First-principles data

Within PBEsol, CuPt-type GaAs0.5Sb0.5 (uniaxially strained by -0.5% along [0001]) is found to have a V/N of 25.5 Å³ per atom. Within PET-MAD-S 1.6 (machine-learned potential), C5Si7 (P3m1) is found to have a V/N of 11.6 Å³ per atom. SnCO4 (I-4) ((001) biaxial strain, ε = +2.4%) was studied in PBE, where its energy difference ΔE with respect to the unstrained lattice equals 1.671 meV atom⁻¹ and its mean in-plane stress (negative in compression) equals 0.961 GPa. MoCr2Si6 (C222) ((001) biaxial strain, ε = -0.8%) was studied in PBE, where its a-axis length equals 4.469 Å, its lattice parameter b equals 7.693 Å, its cell parameter along the c axis equals 6.469 Å, its mass per unit volume equals 5.503 g/cm3, its average nearest-neighbour interatomic distance equals 2.483 Å and its shortest bond length from Si to its first coordination sphere equals 2.455 Å. Cd6Se3TeS2 (P2) was studied in Stillinger-Weber (force field), where its V/N equals 26.6 Å³ per atom. ordered GaP0.5Sb0.5 (P3m1) (in the Ga2AsSb lattice) was studied in HSE06, where its calculated VBM–CBM gap equals 0.00 eV. TaWN2 (Imm2) was studied in PBEsol, where its average DOS within approximately ±0.2 eV of the Fermi level equals 0.351 states/eV per atom and its ⟨vF⟩ equals 5.418 10⁵ m/s. Within HSE06@PBE, Cd2Zn6S5Se3 (P3m1) (+1.5% biaxial strain in the (11-20) plane) is found to have a calculated lowest direct bandgap of 1.536 eV. Within PBEsol, AuAlTi2O6 (Pmm2) (remark: doubtful) is found to have a lattice parameter b of 8.179 Å and a cell parameter along the c axis of 4.946 Å. TlAl2CAs (P4mm) was studied in revTPSS (remark: doubtful), where its average DOS within approximately ±0.2 eV of the Fermi level equals 0.084 states/eV per atom. Ti2ZrMoSi4 (Pmm2) was studied in r2SCAN, where its average DOS within approximately ±0.2 eV of the Fermi level equals 0.577 states/eV per atom. ordered Ge0.5Si2.5N4 (Pm) ((001) biaxial strain, ε = +1.5%) was studied in HSE06@PBE, where its calculated VBM–CBM gap equals 5.33 eV. LuPtSn (P-62m) ((0001) biaxial strain, ε = +3%) was studied in r2SCAN, where its V/N equals 21.2 Å³ per atom. SrTiO3 (strontium titanium oxide) (P4mm) (at a pressure of 15 GPa) was studied in PBEsol, where its ΔV/V0 equals -6.845 %. LaB3O6 (C2/c) was studied in PBEsol, where its shortest bond length from O to its first coordination sphere equals 1.337 Å and its first-shell O bond distance (max.) equals 1.490 Å. Within PBEsol, PtRh2Ni3Al6 (Pmm2) is found to have a mass per unit volume of 8.045 g/cm3, an average nearest-neighbour interatomic distance of 2.528 Å, an a-axis length of 2.888 Å, a lattice parameter b of 5.840 Å, a cell parameter along the c axis of 9.042 Å and an average of the 14 shortest interatomic distances from the Pt site of 2.749 Å. Within PBE, MoCo2B4 (Immm) (uniaxially strained by -1% along [001]) is found to have an a-axis length of 3.031 Å, a lattice parameter b of 3.074 Å, a cell parameter along the c axis of 12.31 Å, a mass per unit volume of 7.440 g/cm3, an average nearest-neighbour interatomic distance of 1.929 Å and a shortest bond length from B to its first coordination sphere of 1.785 Å. In the lab, MoCo2B4 (Immm) shows a = 3.013, b = 3.072, c = 12.524 Å (single crystal, 293 K, single-crystal X-ray diffraction, on the paper's own axes). Within LDA, HgFI (P-4m2) is found to have a harmonic average of the effective mass of holes over crystal directions of 0.976 m_e. cubic trisilicon tetranitride was studied in r2SCAN (remark: doubtful), where its harmonic average of the effective mass of holes over crystal directions equals 0.753 m_e. ZnS (zinc(II) sulfide) (F-43m) (in the ZnSe lattice) was studied in PBE+D3(BJ), where its isotropic shear modulus μ (Hill approximation) equals 30.00 GPa, its Young's modulus E in the Hill approximation equals 70.28 GPa, its elastic stiffness constant C11 equals 63.67 GPa, its elastic stiffness constant C12 equals 21.62 GPa and its elastic stiffness constant C44 equals 38.07 GPa. Experimentally, unstrained ZnS (F-43m) has a Young's modulus of 73.8 GPa (multispectral grade, hot isostatically pressed). Experimentally, unstrained ZnS (cubic ZnS structure, F-43m) has a C44 of 46.2 GPa. Experimentally, unstrained ZnS (cubic, F-43m) has a shear modulus of 31.5 GPa and a C11 of 104 GPa (single crystal). Experimentally, unstrained ZnS (β, F-43m) has a C12 of 65.34 GPa (single crystal). AuCuSn2 (P-3m1) (uniaxially strained by -0.75% along [1-100]) was studied in revPBE+D3(BJ) (remark: doubtful: the k-mesh, or the interpolation on it, may be too coarse), where its average DOS within approximately ±0.2 eV of the Fermi level equals 0.317 states/eV per atom and its ⟨vF⟩ equals 11.43 10⁵ m/s. ordered W0.5Mo0.5O3 (P4mm) was studied in PBEsol (remark: without LO-TO splitting), where its top zone-centre optical mode equals 1015 cm^-1. Within PBE+D3(BJ), SbNbP2Cl2 (P-6m2) (at a pressure of 2 GPa) is found to have an average DOS within approximately ±0.2 eV of the Fermi level of 0.501 states/eV per atom. GaY5N6 (P-6m2) was studied in PBEsol, where its electron effective mass m* equals 0.33 m_e. ordered InSe0.5S0.5 (R3m) was studied in PBEsol+D3, where its electron effective mass m* equals 0.10 m_e. Within PBEsol, Na5LiS6 (Amm2) ((010) in-plane biaxial strain of +2.4%, no out-of-plane cell relaxation) is found to have an average nearest-neighbour interatomic distance of 2.503 Å, a shortest bond length from S to its first coordination sphere of 2.131 Å and a first-shell S bond distance (max.) of 2.166 Å. Within GW (G0W0 from PBE), tetragonal perovskite potassium metaniobate is found to have a calculated lowest direct bandgap of 3.593 eV. Zr5CN4 (C2/m) (+0.8% biaxial strain in the (100) plane) was studied in PBEsol, where its V/N equals 12.1 Å³ per atom. ordered Zr0.5Ti0.5N (P4/mmm) was studied in PBEsol, where its a-axis length equals 3.122 Å, its cell parameter along the c axis equals 4.394 Å, its mass per unit volume equals 6.477 g/cm3, its average nearest-neighbour interatomic distance equals 2.197 Å, its shortest bond length from Zr to its first coordination sphere equals 2.197 Å and its first-shell Zr bond distance (max.) equals 2.208 Å. L12 TiCo3 (Pm-3m) was studied in PBE, where its average DOS within approximately ±0.2 eV of the Fermi level equals 1.126 states/eV per atom, its ⟨vF⟩ equals 2.415 10⁵ m/s, its near-EF spin polarization equals -75.03 % and its maximum spin magnetic moment on a single atom equals 1.081 μB. MnCo3 (P-6m2) was studied in PBE (remark: doubtful), where its magnetization M equals 0.65 μB per atom. In experiments on Co0.75Mn0.25 (alloy, Fm-3m), the saturation moment per atom is 0.5 μB (magnetisation). Cs2In2Br3F3 (R3m) was studied in LDA, where its electron effective mass m* equals 0.59 m_e.